Calculated properties

TPSSh gives Rb2AgCuTe2 (P-6m2) a computed band gap of 1.11 eV.

r²SCAN predicts that Hf2V4AsP (Amm2) (SL with (m, n) = (1, 1)) has a computed band gap of 0.00 eV.

HSE predicts that Rb2MnBr4 (I4/mmm) (remark: not the ground state) has a computed band gap of 3.56 eV.

SCAN+rVV10 gives NiHgGa (P42/mmc) a computed band gap of 0.00 eV.

GGA-PBEsol gives Cs2AgCuTe2 (P-6m2) a computed band gap of 0.42 eV.

LDA predicts that bcc Mo has a computed band gap of 0.00 eV. Experimentally, Mo (Im-3m) has a band gap of 0 eV (a metal, no gap).

HSE12 predicts that MnCrB2 (I-4m2) (1 + 1 superlattice) has a computed band gap of 0.00 eV.

HSE predicts that CoTeS (Pmn21) has a computed band gap of 0.00 eV.